Calculated properties

At the a fit to the RPA's screening (on r²SCAN's bands) level, Tl2CaS2 (No. 164) shows a range-separation parameter of the model dielectric function of 1.18 Å⁻¹.
Measurements on LaAsTe (Pnma) find a volume of 28.05 Å³/atom (153 K, diffraction). At the r²SCAN+rVV10 level, LaAsTe (No. 62) shows a mean atomic volume of 28.5 Å³/atom.
At the r²SCAN+D4 level, SiHBr (No. 12) shows a mean atomic volume of 22.1 Å³/atom.
According to r2SCAN meta-GGA, CsCl-type YIn has a ρ_calc of 6.39 g/cc, an energy relative to competing phases of 19 meV atom⁻¹ and an electronic DOS g(EF) of 0.45 per eV per atom.